Calculated properties

MoSi2-type Hf2Cu | HSE06 hybrid DFT | formation energy: -0.14 eV/atom
Ga2SnGeS6 (Fdd2) | r2SCAN meta-GGA | formation energy: -0.59 eV/atom
Cd4As2I3 (Pa-3) | HSE06+D3 | formation energy: -0.40 eV/atom
CsNbB2O6 (Pmn21) | B3LYP | formation energy: -2.78 eV/atom
Rb5Li6B11O22 (C2) | r²SCAN+D4 | formation energy: -2.52 eV/atom
RbCuZrSe3 (Cmcm) | vdW-DF-cx | formation energy: -1.15 eV/atom
BaSnS2 (P2_1/c) | optB86b-vdW | formation energy: -1.42 eV/atom
C15 YRh2 | revTPSS | formation energy: -0.69 eV/atom; vs experiment: formation enthalpy -196 kJ/mol (by direct-synthesis calorimetry)
Zn2Te3O8 (C2/c) | r²SCAN+rVV10, corrected for spin-orbit coupling | formation energy: -1.31 eV/atom; vs experiment: formation enthalpy -1722 kJ/mol (powder, 298.15 K, acid-solution calorimetry in 5 N HCl)
WB4 (P6_3/mmc) | r²SCANh | formation energy: -0.24 eV/atom
Gd(NO3)(OH)2 (P21) | revPBE (remark: it relaxed far from the starting structure) | formation energy: -1.34 eV/atom
Cs3Cu2I5 (Pnma) | GGA-PBE | formation energy: -1.02 eV/atom
TlCl (Pm-3m) | vdW-DF-cx | formation energy: -1.08 eV/atom; vs experiment: formation enthalpy -204 kJ/mol (CsCl type)
ZnTe (F-43m) | SCAN | formation energy: -0.48 eV/atom; vs experiment: formation enthalpy -28.1 kcal/mol (298 K)
δ-NaAsSe2 | r²SCAN+rVV10 | formation energy: -0.64 eV/atom
C15 ScIr2 | r²SCAN0 | formation energy: -0.88 eV/atom; vs experiment: formation enthalpy -199 kJ/mol (by direct synthesis calorimetry)